Calculations on potassium hexafluoroaluminate (I4/m) with rMS-RPBEl yield a theoretical energy gap of 7.6 eV.

Calculations on cobalt thiogallate (I-4) (spins up-up-down) with r²SCAN yield a theoretical energy gap of 1.4 eV.

Calculations on C4H4TlI3N2 (P-1) (+1.5% uniaxial strain along [010], other dimensions held) with HSE06+D3(BJ) yield a theoretical energy gap of 2.9 eV.

With HSE, we obtain for Sc4BiSe3 (P2/c) a theoretical energy gap of 0.0 eV.

With GGA-PBEsol, we obtain for IrAuS4 (P2/m) (+1.5% biaxial strain in the (001) plane) a theoretical energy gap of 0.4 eV.

Calculations on Mn3FeCo2Ni6 (Pmm2) with HISS yield a theoretical energy gap of 0.0 eV.

Calculations on C4Cl3CoO4Pb (R3) with vdW-DF-C09 yield a theoretical energy gap of 1.4 eV.

With TASK, we obtain for zinc-blende beryllium selenide (-3% biaxial strain in the (111) plane) a theoretical energy gap of 3.6 eV. In experiments on unstrained BeSe (F-43m), the band gap is 4.2 eV.

Calculations on MgY2Ag (P4mm) with r2SCAN-L yield a theoretical energy gap of 0.0 eV.

Calculations on Cd4HgSe2Te3 (R3m) (at 1 GPa) with LDA yield a theoretical energy gap of 0.0 eV.

With HSE, we obtain for Hf3MnPd12 (P4/mmm) (+3% shear strain between [001] and [110]) a theoretical energy gap of 0.0 eV.

With r²SCAN, we obtain for magnesium molybdate (I41/a) a theoretical energy gap of 2.7 eV. Experimentally, MgMoO4 (C2/m) has a band gap of 4.97 eV (single crystal, optical absorption edge).

Calculations on TeSO4 (C2/c) (at 4 GPa) with LDA yield a theoretical energy gap of 2.5 eV.

With HSE, we obtain for LaAu3Al2 (P6/mmm) a theoretical energy gap of 0.0 eV.

With PBEsol+SOC, we obtain for VWMoSe6 (P3m1) a theoretical energy gap of 0.0 eV.

Calculations on Mn4Pt2CuAg (C222) (+3% biaxial strain in the (001) plane, other dimensions held) with HISS yield a theoretical energy gap of 0.0 eV.